Computed values

r2SCAN+rVV10 run on antifluorite lithium telluride in Fm-3m finished: cell volume per atom = 22.7 Å³/atom; vs measured: volume 22.93 Å³/atom (diffraction)